Calculated properties

ordered HgSe0.8Te0.2 (space group P3m1), -0.5% uniaxial strain along [0001] by Stillinger-Weber (force field) => strain energy per atom 0.141 meV atom⁻¹, uniaxial stress σ (positive in tension) -0.359 GPa
thortveitite (Sc2Si2O7), at 10 GPa by r2SCAN meta-GGA => lattice parameter a 6.440 Å, b 8.286 Å, lattice constant c 4.617 Å, mass density 3.557 g/cm3, mean NN distance 1.691 Å [expt.: Sc2Si2O7 (C2/m): a = 6.505, b = 8.501, c = 4.68 Å (295 K, powder X-ray diffraction, on the paper's own axes); Sc2Si2O7 (thortveitite, C2/m) at ambient pressure: density 3.3 g/cm³]
Ta2NbW2Si4 (space group C2/m) by PET-OMAD-S (machine-learned potential) => average volume per atom 15 Å³/atom
VHf2S2Se4 (space group P-3m1) by DFT-LDA (remark: doubtful: it includes the strain energy of another functional's geometry) => formation energy -1.2 eV per atom